| Compound | Space group | System | Theory | Remark | Result | lab value |
|---|---|---|---|---|---|---|
| Cd6ZnS7 | R3m | - | GGA-PBEsol | - | elastic tensor component C13 45.14 GPa; elastic tensor component C33 104.8 GPa; elastic tensor component C44 16.17 GPa; Hill-averaged Poisson ratio 0.364; vL (polycrystal) 4.284 km/s; polycrystalline transverse sound velocity 1.978 km/s | - |
| GaAl3NAs3 | P3m1 | - | B3PW91 | - | calculated minimum direct band gap 0.577 eV | - |
| barium carbide (BaC2) | C2/m, No. 12 | - | optB88-vdW | without LO-TO splitting | highest phonon wavenumber at q = 0 (without LO–TO splitting) 1819 1/cm | BaC2 (I4/mmm): highest zone-centre phonon = 1833 cm⁻¹ (Raman) |
| TaNi5 | P-62m | -3% uniaxial strain along [0001] | MACE-MPA-0 (machine-learned potential) | - | cell volume per atom 11.7 Å³ per atom | - |
| PbCdSn2Sb4 | I-4, No. 82 | - | r²SCAN | - | softest optical mode frequency at q = 0 (negative if unstable) 21.69 1/cm | - |
| YTlSSe | P-6m2, No. 187 | -2.4% [0001] uniaxial strain | WC | - | strain energy per atom 3.295 meV per atom; σ (uniaxial, tension positive) -1.621 GPa | - |
| Al2SbAs | P-4m2, No. 115 | - | GGA-PBEsol | - | largest normal-mode wavenumber at the simulation cell's Brillouin-zone center 365.8 1/cm; ΔH_mix relative to AlAs (F-43m) and AlSb (F-43m) 32.76 meV per atom | - |
| rhodium (Rh) | R-3m, No. 166 | - | LDA | - | N(E) within ~0.2 eV of EF 1.450 states/eV per atom; mean carrier speed at the Fermi energy 4.172 10⁵ m/s | - |
| SnSi3 | Cmcm, No. 63 | -3% equibiaxial strain in (001) | r²SCAN | - | cell parameter a 7.908 Å; lattice parameter b 11.18 Å; lattice constant c 4.075 Å; theoretical density 3.743 g/cm3; nearest-neighbor distance averaged over all atoms 2.412 Å; min. Sn–1NN distance 2.478 Å | - |
| Zr4PdAg3 | P4/mmm, No. 123 | - | r²SCAN | - | cell volume per atom 19.3 Å³ per atom | - |
| LuAlCO | P6_3mc, No. 186 | - | vdW-DF2 | - | softest optical mode frequency at q = 0 (negative if unstable) 69.80 1/cm | - |
| Cu2GaAlSe4 | I-4, No. 82 | shear strain of +3.6% between the [110] and [001] directions | PET-OMAD-S (machine-learned potential) | - | strain energy per atom 3.297 meV per atom; shear stress σs 1.377 GPa | - |
| Pb2Sb2STe4 | R3m, No. 160 | - | LDA | - | softest optical mode frequency at q = 0 (negative if unstable) 21.93 1/cm | - |
| MgLaAu2Zn2 | P-3m1, No. 164 | - | PET-OMat-S (machine-learned potential) | - | E_form -0.59 eV/atom | - |
| NbMoS4 | Pm | - | GFN1-xTB (tight binding) | doubtful: the cell and its end members may not have kept one structure | ΔH_mix relative to MoS2 (R3m) and NbS2 (R3m) -77.99 meV per atom | - |
| GaAl2PSb2 | P3m1, No. 156 | - | LDA | - | calculated minimum direct band gap 0.176 eV | - |